First-principles data

1. Mg$_{3}$Hg$_{2}$Te$_{5}$ in R3m: HSEsol (remark: without LO-TO splitting) highest Γ-point phonon frequency 278 cm^-1
2. marcasite FeS$_{2}$ in Pnnm, +1.5% biaxial strain in (001), no Poisson relaxation: mBJ calculated minimum direct band gap 2.203 eV
3. BAl$_{4}$As$_{4}$Sb in Imm2: optB88-vdW (remark: doubtful: it includes the strain energy of another functional's geometry) ΔH$_{f}$ -0.23 eV atom⁻¹
4. Mg$_{2}$Hg$_{4}$Se$_{3}$S$_{3}$ in P1: HISS+SOC calculated minimum direct band gap 1.708 eV
5. InGa$_{2}$AlN$_{2}$P$_{2}$ in Pm: PBEsol ΔH$_{f}$ -0.28 eV atom⁻¹
6. MnNiO2 in Cmmm: r2SCAN (remark: doubtful) atomic volume 9.9 Å³ per atom
7. Ga$_{2}$AlPN$_{2}$ in P3m1: RPA@r2SCAN ΔH$_{f}$ -0.49 eV atom⁻¹
8. TiTaNbIr in F$\bar{4}$3m: PET-OMAD-S (machine-learned potential) ΔH$_{f}$ -0.46 eV atom⁻¹
9. Ba$_{2}$LaZrO$_{6}$ in C2/m: r2SCAN density of states within about 0.2 eV of the Fermi energy 1.053 states/eV per atom
10. IrPtAl$_{2}$ in P4/mmm: r2SCAN atomic volume 13.9 Å³ per atom
11. Cs$_{2}$CaCd$_{2}$S$_{4}$ in C2/m, +1.2% [100] uniaxial strain: PBEsol (remark: without LO-TO splitting) highest Γ-point phonon frequency 291 cm^-1
12. HfTe$_{2}$ in P6$_{3}$mc, biaxial ε$_{∥}$ = +1%, (0001) plane: rev-vdW-DF2 atomic volume 30.9 Å³ per atom
13. Rb$_{4}$IrO$_{4}$ in C2/m: r2SCAN+rVV10 net magnetic moment μ 0.33 μB per atom
14. PtS$_{2}$Cl$_{2}$ in C2/m, +0.8% [010] uniaxial strain: rVV10 strain energy E$_{s}$ 0.400 meV/atom, stress along the uniaxial loading direction (positive for tension) 0.752 GPa
15. V5Cr in Cmmm: N12 atomic volume 12.6 Å³ per atom
16. ScSeF in Cmcm: HSE06 directionally averaged hole effective mass (harmonic mean) 0.477 mₑ
17. zinc-blende GaAs, biaxial ε$_{∥}$ = -1%, (110) plane: GFN1-xTB (tight binding) atomic volume 23.8 Å³ per atom; vs measured: unstrained GaAs (F-43m): volume 22.59 Å³/atom (diffraction)
18. SrCaSn$_{3}$O$_{8}$ in Cm: r2SCAN Ca–neighbour distance averaged over the 6 closest atoms 2.433 angstrom, Sr–neighbour distance averaged over the 6 closest atoms 2.506 angstrom
19. PbGe$_{7}$ in P3m1: PBEsol atomic volume 24.8 Å³ per atom
20. Al$_{3}$NPAs in Imm2, -0.5% [010] uniaxial strain: HSE06 calculated band gap E$_{g}$ 1.17 eV
21. SrLaPSe in R3m, +0.8% biaxial strain in the (0001) plane: PBEsol frequency of the lowest Γ-point optical mode (negative values denote imaginary frequencies) 96.39 cm^-1
22. TaNbW$_{2}$Mo$_{8}$ in P$\bar{1}$: HSE06 ΔH$_{f}$ -0.09 eV atom⁻¹
23. TiNbMoCu$_{5}$ in P4/mmm: HSE06 calculated band gap E$_{g}$ 0.00 eV
24. Ag$_{2}$HgSnS$_{2}$Te$_{2}$ in Fmm2: HSE06 calculated band gap E$_{g}$ 0.38 eV
25. Hf$_{2}$PdAg in Fm$\bar{3}$m: r2SCAN+rVV10 density of states within about 0.2 eV of the Fermi energy 1.045 states/eV per atom, Fermi velocity averaged over the Fermi surface 3.923 10⁵ m/s
26. Au$_{5}$In in P$\bar{6}$m2: r2SCAN calculated band gap E$_{g}$ 0.00 eV
27. CaAl2Te4 in P4/nbm, -0.5% biaxial strain in the (001) plane: r2SCAN strain energy E$_{s}$ 0.291 meV/atom, ⟨σ$_{∥}$⟩ (tension positive) -0.294 GPa
28. Ag2InGaSe4 in I-42m: PBEsol incompressibility 57 GPa
29. Pt$_{9}$CdIn$_{2}$ in P$\bar{3}$m1: MACE-MPA-0 (machine-learned potential) ΔH$_{f}$ -0.31 eV atom⁻¹
30. MnVFe$_{10}$ in C2/m: PET-OMat-S (machine-learned potential) G$_{VRH}$ 83.74 GPa, Young's modulus (Voigt–Reuss–Hill average) 212.5 GPa, highest phonon frequency at q = 0 for the cell used in the calculation 309.4 cm^-1, MnFe$_{5}$–VFe$_{5}$ mixing energy (Cmmm endmembers as reference) -8.643 meV/atom, Hill-averaged Poisson ratio 0.269, longitudinal wave velocity of the polycrystalline aggregate 5.750 km/s
31. SnGe2C in R3m: HSE03 calculated band gap E$_{g}$ 0.00 eV
32. KHBr$_{2}$ in R$\bar{3}$m: r2SCAN+D3(BJ) electron band mass 0.43 mₑ